Simulation summary

r2SCAN+rVV10 gives oxonium nitrate in Pna2₁, #33 an average volume per atom of 8.7 Å³ per atom. When it is measured, the volume is 9.20 Å³/atom (diffraction).